Calculated properties

[HSE06] Rb3NaAg2Bi2 (space group #6): calculated smallest direct gap = 1.358 eV
[r2SCAN] BiO2 (space group C2/c), +3% biaxial strain in the (001) plane: average volume per atom = 14.7 Å3/atom [measured: unstrained BiO2 (C2/c): volume 13.98 Å³/atom (diffraction)]
[HSE06] Hf3Zr3CoSb2 (space group #189) (remark: doubtful: it includes the strain energy of another functional's geometry): formation energy = -0.59 eV/atom
[PBEsol] RbInBiH (space group P3m1), on the lattice of RbGaBiH: elastic stiffness coefficient c13 = 21.81 GPa, elastic stiffness coefficient c33 = 29.33 GPa, elastic stiffness coefficient c44 = 17.75 GPa, Poisson's ratio νH in the Hill approximation = 0.305, longitudinal sound speed in the polycrystalline material = 2.865 km/s, isotropic aggregate VS = 1.517 km/s